Within r2SCAN, VW (space group P4/nmm) is found to have a resistivity from phonons at 300 K (in the basal plane) of 9.585 μΩ cm, a resistivity from phonons at 300 K (along c) of 9.060 μΩ cm, an electron-phonon coupling constant λ of 0.584 and an electrons' mean free path at 300 K of 7.582 nm.

Within r2SCAN, GeLuZr (space group P4/nmm, #129) is found to have a resistivity from phonons at 300 K (in the basal plane) of 34.51 μΩ cm, a resistivity from phonons at 300 K (along c) of 101.9 μΩ cm, an electron-phonon coupling constant λ of 0.368 and an electrons' mean free path at 300 K of 5.320 nm.

CoO$_{2}$Pt (space group R-3m, #166) was studied in PBEsol, where its resistivity from phonons at 300 K (in the basal plane) equals 2.561 μΩ cm, its resistivity from phonons at 300 K (along c) equals 1406 μΩ cm and its electrons' mean free path at 300 K equals 56.16 nm. In the lab, CoO2Pt (R-3m) shows a resistivity of 1.8 μΩ cm (delafossite 3R, single crystal, in the basal plane, 295 K, electrical transport).

C$_{3}$NbTa$_{2}$W$_{3}$ (space group P3m1, #156) was studied in r2SCAN, where its resistivity from phonons at 300 K (in the basal plane) equals 13.72 μΩ cm, its resistivity from phonons at 300 K (along c) equals 12.94 μΩ cm, its electron-phonon coupling constant λ equals 0.372 and its electrons' mean free path at 300 K equals 8.935 nm.

Ge$_{3}$LaOs (space group I4mm, #107) was studied in PBEsol, where its resistivity from phonons at 300 K (in the basal plane) equals 36.69 μΩ cm, its resistivity from phonons at 300 K (along c) equals 21.09 μΩ cm, its electron-phonon coupling constant λ equals 0.359 and its electrons' mean free path at 300 K equals 7.134 nm.

Within r2SCAN, CHf$_{2}$O (space group I4$_{1}$/amd, #141) is found to have a resistivity from phonons at 300 K (in the basal plane) of 17.90 μΩ cm, a resistivity from phonons at 300 K (along c) of 41.87 μΩ cm, an electron-phonon coupling constant λ of 0.832 and an electrons' mean free path at 300 K of 5.311 nm.

CN$_{5}$Zr$_{6}$ (space group P-3m1, #164) (on the lattice of Ti6CN5) was studied in r2SCAN, where its resistivity from phonons at 300 K (in the basal plane) equals 7.059 μΩ cm, its resistivity from phonons at 300 K (along c) equals 8.829 μΩ cm, its electron-phonon coupling constant λ equals 0.511 and its electrons' mean free path at 300 K equals 11.24 nm.

V2AlO (space group P63/mmc) was studied in r2SCAN, where its resistivity from phonons at 300 K (in the basal plane) equals 41.17 μΩ cm, its resistivity from phonons at 300 K (along c) equals 448.5 μΩ cm, its electron-phonon coupling constant λ equals 0.248 and its electrons' mean free path at 300 K equals 3.054 nm.

Within r2SCAN, ordered W$_{0.5}$Mo$_{0.5}$Ge$_{0.5}$Si$_{1.5}$ (space group P4/mmm, #123) is found to have a resistivity from phonons at 300 K (in the basal plane) of 17.15 μΩ cm, a resistivity from phonons at 300 K (along c) of 11.90 μΩ cm, an electron-phonon coupling constant λ of 0.088 and an electrons' mean free path at 300 K of 39.28 nm.

Within PBEsol, Au$_{2}$Mg$_{3}$Sc$_{3}$ (space group P-62m, #189) (on the lattice of Mg3Sc3Rh2) is found to have a resistivity from phonons at 300 K (in the basal plane) of 59.98 μΩ cm, a resistivity from phonons at 300 K (along c) of 25.45 μΩ cm, an electron-phonon coupling constant λ of 0.432 and an electrons' mean free path at 300 K of 4.384 nm.

Within r2SCAN, Ag$_{2}$AuSn (space group P4/mmm, #123) is found to have a resistivity from phonons at 300 K (in the basal plane) of 9.277 μΩ cm, a resistivity from phonons at 300 K (along c) of 10.37 μΩ cm, an electron-phonon coupling constant λ of 0.509 and an electrons' mean free path at 300 K of 10.23 nm.

Ag$_{4}$Mg$_{3}$Ti (space group P4/mmm, #123) was studied in r2SCAN, where its resistivity from phonons at 300 K (in the basal plane) equals 21.27 μΩ cm, its resistivity from phonons at 300 K (along c) equals 16.49 μΩ cm, its electron-phonon coupling constant λ equals 0.276 and its electrons' mean free path at 300 K equals 7.774 nm.

Within r2SCAN, CuHf$_{4}$Zr (space group P4/mmm, #123) is found to have a resistivity from phonons at 300 K (in the basal plane) of 56.59 μΩ cm, a resistivity from phonons at 300 K (along c) of 87.94 μΩ cm, an electron-phonon coupling constant λ of 0.761 and an electrons' mean free path at 300 K of 2.396 nm.

InMg$_{2}$Zr (space group P4/mmm, #123) was studied in r2SCAN, where its resistivity from phonons at 300 K (in the basal plane) equals 16.66 μΩ cm, its resistivity from phonons at 300 K (along c) equals 18.05 μΩ cm, its electron-phonon coupling constant λ equals 0.195 and its electrons' mean free path at 300 K equals 12.14 nm.

Within r2SCAN, HfAu2 (space group I4/mmm) (remark: doubtful) is found to have a resistivity from phonons at 300 K (in the basal plane) of 50.32 μΩ cm, a resistivity from phonons at 300 K (along c) of 58.79 μΩ cm, an electron-phonon coupling constant λ of 0.586 and an electrons' mean free path at 300 K of 5.647 nm.

fluorite-type CoSi2 (space group Fm-3m) (-1% uniaxial strain along [111]) was studied in PBEsol, where its resistivity from phonons at 300 K (in the basal plane) equals 9.037 μΩ cm, its resistivity from phonons at 300 K (along c) equals 8.954 μΩ cm, its electron-phonon coupling constant λ equals 0.379 and its electrons' mean free path at 300 K equals 10.90 nm. Experiment gives unstrained CoSi2 (fluorite, Fm-3m) a resistivity of 15 μΩ cm (298 K, approximate).

BaAgCu (space group P-6m2) was studied in PBEsol, where its resistivity from phonons at 300 K (in the basal plane) equals 13.06 μΩ cm, its resistivity from phonons at 300 K (along c) equals 20.45 μΩ cm, its electron-phonon coupling constant λ equals 0.221 and its electrons' mean free path at 300 K equals 14.57 nm.

Within PBEsol, CuNi$_{2}$Si (space group I4/mcm, #140) (on the lattice of PtNi2Si) is found to have a resistivity from phonons at 300 K (in the basal plane) of 25.78 μΩ cm, a resistivity from phonons at 300 K (along c) of 10.90 μΩ cm, an electron-phonon coupling constant λ of 0.313 and an electrons' mean free path at 300 K of 6.928 nm.

Al$_{3}$IrNb$_{2}$ (space group P6$_{3}$/mmc, #194) was studied in PBEsol, where its resistivity from phonons at 300 K (in the basal plane) equals 56.15 μΩ cm, its resistivity from phonons at 300 K (along c) equals 27.67 μΩ cm, its electron-phonon coupling constant λ equals 0.369 and its electrons' mean free path at 300 K equals 5.011 nm.

PtTeSe (space group P3m1) was studied in PBEsol (remark: doubtful: it relaxed to a cell whose proportions differ from the given one's by over 8%), where its resistivity from phonons at 300 K (in the basal plane) equals 20.56 μΩ cm, its resistivity from phonons at 300 K (along c) equals 25.36 μΩ cm, its electron-phonon coupling constant λ equals 0.291 and its electrons' mean free path at 300 K equals 9.993 nm.

Within r2SCAN, VMoN2 (space group P-3m1) is found to have a resistivity from phonons at 300 K (in the basal plane) of 23.43 μΩ cm, a resistivity from phonons at 300 K (along c) of 31.43 μΩ cm, an electron-phonon coupling constant λ of 0.888 and an electrons' mean free path at 300 K of 3.011 nm.

C$_{2}$Zr$_{3}$ (space group P-3m1, #164) was studied in r2SCAN, where its resistivity from phonons at 300 K (in the basal plane) equals 30.44 μΩ cm, its resistivity from phonons at 300 K (along c) equals 85.02 μΩ cm, its electron-phonon coupling constant λ equals 0.615 and its electrons' mean free path at 300 K equals 5.681 nm.

LaYSiSe (space group R3m) was studied in r2SCAN (remark: doubtful), where its resistivity from phonons at 300 K (in the basal plane) equals 56.04 μΩ cm, its resistivity from phonons at 300 K (along c) equals 71.95 μΩ cm, its electron-phonon coupling constant λ equals 0.129 and its electrons' mean free path at 300 K equals 15.00 nm.

Within r2SCAN, BaInSnZn$_{2}$ (space group I-4m2, #119) (on the lattice of BaAu2InSn) is found to have a resistivity from phonons at 300 K (in the basal plane) of 19.58 μΩ cm, a resistivity from phonons at 300 K (along c) of 59.63 μΩ cm, an electron-phonon coupling constant λ of 0.513 and an electrons' mean free path at 300 K of 6.934 nm.